Calculated properties

Experimentally, LaAlSi (body-centered tetragonal, LaPtGe-type, I41md) has a highest zone-centre phonon of 422 cm⁻¹ (single crystal, 300 K, polarized Raman spectroscopy). DFT (LDA) predicts that LaAlSi (space group P-6m2, no. 187) (remark: without LO-TO splitting) has a highest zone-center phonon of 423 cm⁻¹.
Experimentally, unstrained PbTiO3 (tetragonal, P4mm) has a highest zone-centre phonon of 794 cm⁻¹ (single crystal, A1(LO3) mode, Raman). DFT-PBEsol predicts that PbTiO3 (space group P21/m, no. 11) ((100)-plane biaxial strain: +3%) (remark: without LO-TO splitting) has a highest zone-center phonon of 795 cm⁻¹.
DFT-PBEsol gives TiBiS2 (space group P-6m2, no. 187) (+3.6% shear deformation between [11-20] and [0001]) (remark: without LO-TO splitting) a highest zone-center phonon of 411 cm⁻¹.
PET-OMat-S (machine-learned potential) gives Ti2GaN (space group R-3m) (remark: without LO-TO splitting) a highest zone-center phonon of 595 cm⁻¹.